Calculated properties

When CuPt-ordered InP₀.₅As₀.₅ (space group R3m) is calculated with DFT (PBEsol), the lowest zone-center optical phonon frequency (negative if imaginary) is 45.69 cm-1.

We ran HSE06@PBE on MgZn3S2Se2 (space group P3m1) and found that its calculated minimum vertical band gap is 2.441 eV.

Experiment gives CsSn0.5Ge0.5I3 (alloy, R3m) a band gap of 1.5 eV (film, optical absorption). We ran DFT (PBE) on ordered CsSn₀.₅Ge₀.₅I₃ (space group P4/m) (uniaxial [001] strain of -3%) and found that its calculated minimum vertical band gap is 0.476 eV.

We ran DFT (PBE) on InAl5P2As4 (space group Pmm2) (-1.2% biaxial strain in the (010) plane) and found that its calculated minimum vertical band gap is 1.219 eV.

When Al1 Pt1 W6 (space group Pm3̄) (+1% (001) biaxial strain) is calculated with PET-OMAD-S (machine-learned potential), the E_strained − E_unstrained is 5.622 meV per atom and the ⟨σ∥⟩ (tension positive) is 5.755 GPa.

When B2 CoGa (space group Pm-3m) is calculated with DFT-LDA (remark: without LO-TO splitting), the highest-frequency Γ mode without LO–TO splitting is 249 cm-1.

When Hf1 N3 V2 (space group P3̄m1) (same cell size and shape as HfZr₂N₃) is calculated with DFT (PBE), the magnetic moment is 0.17 μB per atom.

Measurements on ZnTe (F-43m) find a band gap of 2.26 eV (298 K). When ZnTe (space group F-43m) is calculated with PBE0@PBE, the calculated band-gap energy is 2.79 eV.

When ordered Ba₀.₅Sr₀.₅ZrO₃ (space group P4/mmm) (uniaxial [100] strain of +0.8%) is calculated with rigid-ion Morse (force field), the E_strained − E_unstrained is 1.015 meV per atom and the uniaxial normal stress (compression negative) is 2.744 GPa.

We ran DFT (PBEsol) on Zn3TlPAs2 (space group P-6m2) and found that its cell volume per atom is 21.1 Å³/atom.

We ran r2SCAN meta-GGA on Ge2 Si4 W3 (space group Cm) (+1.5% (100) biaxial strain) and found that its longest W–X distance (X = first-shell neighbor) is 2.742 Å and its strain along the (100) plane normal is -0.476 %.

When Au1 Ga1 Te2 (space group R3̄m) is calculated with DFT (PBEsol), the DOS within ~0.2 eV of EF is 0.486 states/eV per atom and the avg. Fermi velocity vF is 8.943 10⁵ m/s.